When D022-GaMn3 (uniaxial [001] strain of +2%) is calculated with WC, the density of states within about 0.2 eV of the Fermi level is 0.749 states/eV per atom, the mean Fermi velocity is 2.929 10⁵ m/s, the spin polarisation near the Fermi level is -57.15 % and the largest spin moment on one atom is 3.028 μB. Experiment gives unstrained GaMn3 (I4/mmm) an ordered moment of 3 μB (powder, for Mn, neutron diffraction).

When CsNbCl6 [R-3] (at 8 GPa) is calculated with DFT-HSE06, the lowest optical phonon at the zone centre (negative if imaginary) is 80.18 cm⁻¹.